Calculated properties

- monoclinic BaSrGe4Sb4 (space group P2/m): rVV10 volume 31 Å³ per atom
- W2NbC2Si (space group Amm2): MACE-MPA-0 (machine-learned potential) lowest optical phonon at the zone centre (negative if imaginary) 63.26 cm⁻¹
- MgMnAl (space group Pmmm): r2SCAN meta-GGA magnetic moment 1.0 μB per atom
- HfIrCu (space group Cmcm), -0.75% biaxial strain in the (010) plane: r2SCAN meta-GGA (remark: without LO-TO splitting) highest zone-center phonon 240 cm⁻¹
- β-NiAl: PET-OMAD-S (machine-learned potential) shear modulus (Hill average) 61.54 GPa, Young's modulus (Hill average) 163.1 GPa, elastic constant C11 187.7 GPa, elastic constant C12 139.6 GPa, elastic constant C44 113.2 GPa, highest zone-centre vibration of the computed cell 349.7 cm⁻¹; vs observed: shear modulus = 71.5 GPa (B2, 298 K), Young's modulus = 206 GPa (B2), C11 = 212 GPa (B2, single crystal, 298 K), C12 = 143.2 GPa (single crystal), C44 = 116.8 GPa (single crystal)
- triclinic Ag2Zn2AlInSe6 (space group P1): r²SCAN+D3(BJ)-ATM formation energy -0.7 eV per atom
- Rb2N3I (space group P4/mbm): r2SCAN meta-GGA mean electronic relative permittivity 2.735, long-wavelength refractive index (mean over directions) 1.654, birefringence (extraordinary less ordinary index) -0.118
- tetragonal Hf2Si (space group I4/mcm), +1% uniaxial deformation along [110]: r2SCAN meta-GGA density of states within about 0.2 eV of the Fermi level 0.337 states/eV per atom, energy relative to the unstrained cell 1.364 meV/atom, uniaxial stress, positive in tension 2.372 GPa
- orthorhombic PbV2O6 (space group C222): DFT (PBEsol) formation energy -2.1 eV per atom; vs observed: PbV2O6 (Pnma): formation enthalpy = -1842 kJ/mol, or -2.121 eV/atom (room-temperature solution calorimetry)
- rhombohedral CsAg2RhCl6 (space group R-3): DFT (PBEsol) lowest optical phonon at the zone centre (negative if imaginary) 24.54 cm⁻¹, mean electronic relative permittivity 3.567, long-wavelength refractive index (mean over directions) 1.889
- cubic KSrRhH6 (space group F-43m): DFT (PBEsol) lowest optical phonon at the zone centre (negative if imaginary) 119.8 cm⁻¹, mean electronic relative permittivity 3.735, long-wavelength refractive index (mean over directions) 1.933, birefringence (extraordinary less ordinary index) 0.000
- orthorhombic Al3Rh3NiPd2Zn3 (space group Imm2): r2SCAN meta-GGA formation energy -0.7 eV per atom
- Hf2SnN MAX phase (space group P6_3/mmc): r²SCAN+SOC volume 17 Å³ per atom
- Ag2ZnSiSe4 (space group I-4): DFT-LDA hole mass (harmonic mean over directions) 0.254 m_e
- Si2Te3S (space group Cm): PET-OMat-S+D3(BJ) (machine-learned potential) (remark: doubtful: the cell and its end members may not have kept one structure) energy of mixing from SiS2 and SiTe2 in the Ibam structure 30.78 meV/atom
- monoclinic La6As2Se3S (space group C2): r2SCAN meta-GGA density 6.098 g/cm³, mean distance to the nearest neighbour 3.016 Å, lattice constant a 7.472 Å, lattice constant b 12.94 Å, lattice constant c 7.476 Å, β of the conventional cell 109.4 °